ScAlN2 in P4/nmm, no. 129; PBEsol (remark: doubtful: the gap is so narrow that the bands may be crossed or inverted); computed minimum vertical band gap: 0.126 eV
bcc Nb; PBEsol; bulk modulus K: 185 GPa; vs observed: bulk modulus 170.3 GPa (bcc, polycrystal, 298 K)
antifluorite Li2Se in Fm-3m, +1.5% biaxial strain in the (001) plane, other dimensions held; LDA+SOC; electron effective mass m*: 0.38 m0
BeTe in F-43m, no. 216, biaxial ε_∥ = +0.75%, (001) plane; PBEsol; direction-averaged optical dielectric constant: 7.525; direction-averaged lattice contribution to the thermal conductivity at 300 K: 82.03 W m-1 K-1; phonon thermal conductivity perpendicular to the c-axis at 300 K: 82.34 W m-1 K-1; phonon thermal conductivity along the c-axis at 300 K: 81.43 W m-1 K-1; average κ_L at 300 K (isotopically pure): 168.8 W m-1 K-1; zero-frequency electronic refractive index (directional average): 2.743; vs observed: unstrained BeTe (F-43m): refractive index 2.65 (at 589 nm); unstrained BeTe (zinc blende, F-43m): electronic permittivity 7 (298 K, infrared reflection)
Al2AsSb in P-4m2, no. 115; WC; m_h* (harmonic average over directions): 0.182 m0
MgZnTe2 in R3m, no. 160; PBEsol; calculated density: 4.678 g/cm³; nearest-neighbor distance averaged over all atoms: 2.671 Å; unit-cell edge length a: 4.406 Å; cell length c: 21.84 Å; mean bond length between the Mg site and its 4 nearest neighbours: 2.757 Å
cubic perovskite CsHgF3, P = 2.5 GPa; r2SCAN (remark: doubtful); m_h* (harmonic average over directions): 0.841 m0
HfSiC2 in P-4m2, no. 115, ε_[100] = -3%, uniaxial; PBEsol (remark: without LO-TO splitting); maximum zone-center phonon frequency (no LO-TO splitting): 765 cm-1
CaF2-type NiSi2; LDA; average volume per atom: 12.8 Å3/atom; vs observed: volume 13.17 Å³/atom (diffraction)
Ca3Ag in Pm-3m, no. 221; r2SCAN (remark: doubtful: it includes the strain energy of another functional's geometry); formation energy: 0.01 eV/atom
AlWCO in P3m1, no. 156, in the unit cell of AlWCN; LAK; density of states within about 0.2 eV of the Fermi energy: 0.504 states/eV per atom; average Fermi velocity: 2.703 10⁵ m/s
MgSnO2 in R3m, no. 160; PBEsol; formation energy: -1.75 eV/atom